DFT (PBEsol) predicts that Mn3Fe3Ga2 (Amm2) (-1.5% biaxial strain in the (010) plane) has a spin polarization near the Fermi level of 12.71 %, a largest on-site spin moment of 2.036 μB and a direction-averaged in-plane stress σip (positive for tension) of -1.555 GPa.

DFT (PBEsol) gives Cs₂CuF₄ (#139) a spin polarization near the Fermi level of -98.44 % and a largest on-site spin moment of 0.699 μB.

SCAN predicts that KFe₂Sb₂ (#139) (using the KFe₂As₂ cell parameters) has a spin polarization near the Fermi level of -7.13 % and a largest on-site spin moment of 1.803 μB.

DFT (PBE) gives cubic SrRuO3 (Pm-3m) (at 7.5 GPa) a spin polarization near the Fermi level of 4.91 % and a largest on-site spin moment of 0.860 μB. As measured, SrRuO3 (Pnma) at ambient pressure has an ordered moment of 1.4 μB (for Ru, neutron powder diffraction).

DFT (PBEsol) predicts that CoMo (#166) (remark: not the ground state; doubtful) has a spin polarization near the Fermi level of -3.17 %.

DFT (PBE) gives Ba₂RuNbO₆ (#123) ((110)-plane biaxial strain: +1.6%) (remark: doubtful) a spin polarization near the Fermi level of -37.65 % and a largest on-site spin moment of 0.984 μB.

DFT (r2SCAN) gives GdFe2Ge2 (I4/mmm) (remark: doubtful) a spin polarization near the Fermi level of -46.56 %.

DFT (LDA) predicts that VSnSe4 (P-3m1) (-2.4% biaxial strain in the (0001) plane) has a spin polarization near the Fermi level of 30.97 % and a largest on-site spin moment of 0.973 μB.